When Ag₂WO₄ (disilver tungstate) (Pnnm) is calculated with DFT-HSE06, the theoretical band gap is 2.90 eV. In experiments on Ag2WO4 (Fd-3m), the band gap is 3.21 eV (powder, diffuse reflectance).